Calculated properties

Fe₃Pt₂PdNi₆ (#25)
functional: HSE12s
remark: doubtful: the cell isn't fully relaxed
volume per atom: 13.5 A^3/atom

Hf₄BC₃ (#221), [111] axis strained uniaxially by +2.4%
functional: r2SCAN
remark: doubtful
strain energy E_s: 8.592 meV/atom

B2 SrSe
functional: LDA
direction-averaged hole mass m_h (harmonic mean): 0.311 m_e

ZnRhTe (#216)
functional: r2SCAN
a-axis length: 6.129 Å
mass per unit volume: 8.535 g/cm3
average distance from each atom to its closest neighbor: 2.654 Å
shortest Rh nearest-neighbour distance: 2.654 Å
maximum first-shell Rh–neighbour separation r_max: 2.654 Å

MoNi₂Ag (#123)
functional: PBEsol
volume per atom: 13.1 A^3/atom

SnGe₄SiN₈ (#82)
functional: r2SCAN
a-axis length: 6.869 Å
lattice constant c: 6.892 Å
mass per unit volume: 5.611 g/cm3
average distance from each atom to its closest neighbor: 1.815 Å

Ge₃Si₂C (#8), under biaxial strain of +2% in the (001) plane, other dimensions fixed
functional: GFN1-xTB (tight binding)
strain energy E_s: 10.40 meV/atom
average in-plane normal stress (+ tensile, − compressive): 4.280 GPa

C₁₄H₁₈Br₂At₂N₂ (#2), uniaxial ε_[100] = +1.5%, ε_⊥ = 0
functional: HSE06
calculated bandgap energy: 3.52 eV

C8H6S2 (P21/c)
functional: r2SCAN+D3(BJ)
b-axis lattice constant: 5.797 Å
mass per unit volume: 1.509 g/cm3
average distance from each atom to its closest neighbor: 1.197 Å
lattice angle β of the conventional cell: 108.5 deg
shortest C nearest-neighbour distance: 1.078 Å
maximum first-shell C–neighbour separation r_max: 1.438 Å
lab value: a = 7.734, b = 5.729, c = 8.933 Å (single crystal, 133 K, single-crystal X-ray diffraction, on the paper's own axes)

HfZr3SiC2 (Cmcm)
functional: PBEsol
DOS near E_F (about ±0.4 eV): 0.466 states/eV per atom

ordered GeSe₀.₅Te₀.₅, two-dimensional crystal
functional: rev-vdW-DF2
ionization potential (IP): 4.47 eV

Na₂MgH₄ (#139)
functional: HSE06
remark: doubtful
direction-averaged hole mass m_h (harmonic mean): 0.957 m_e

Fe₂B (#140), biaxial ε_∥ = -1.2%, (001) plane
functional: PBEsol
volume per atom: 8.5 A^3/atom
lab value: unstrained Fe2B (I4/mcm): volume 9.24 Å³/atom (diffraction)

BeHg₃SeTe₃ (#38)
functional: HSE06
volume per atom: 30.2 A^3/atom

ordered ScAs₀.₅Sb₀.₅ (#227)
functional: rMS-RPBEl
remark: doubtful: it includes the strain energy of another functional's geometry
E_f: -1.18 eV per atom

Sc₃Co₄Zn (#166)
functional: r2SCAN
E_f: -0.17 eV per atom

ordered In₀.₂Ga₀.₈P (#8)
functional: HSE06
calculated bandgap energy: 2.27 eV

Ca₄Sn₂S₃O₅ (#6), biaxial ε_∥ = +0.5%, (001) plane
functional: r2SCAN
conduction-band effective mass: 0.35 m_e

C₂₄H₁₂ (#14)
functional: PET-MAD-S 1.6+D3(BJ) (machine-learned potential)
remark: doubtful: it relaxed to a cell whose proportions differ from the given one's by over 8%
volume per atom: 9.6 A^3/atom
lab value: volume 9.85 Å³/atom (diffraction)

Pb₄CdSnS₆ (#10)
functional: MS-PBEl
remark: doubtful: it includes the strain energy of another functional's geometry
E_f: -0.40 eV per atom

PdSb (Cmcm)
functional: PET-OMat-S (machine-learned potential)
volume per atom: 21.1 A^3/atom
lab value: PdSb (P63/mmc): volume 20.10 Å³/atom (diffraction)

TlSe-type InGaSe2 (I4/mcm), started as I4/mcm
functional: HSE06
remark: doubtful: it includes the strain energy of another functional's geometry
E_f: -0.57 eV per atom

ZrPtGe (Pnma), +0.5% biaxial strain in the (001) plane
functional: PET-OMat-S (machine-learned potential)
volume per atom: 17.5 A^3/atom
lab value: unstrained ZrPtGe (Pnma): volume 16.91 Å³/atom (295 K, diffraction)

RhSbS (#31), [100] axis strained uniaxially by +0.75%
functional: HSE06
calculated bandgap energy: 0.63 eV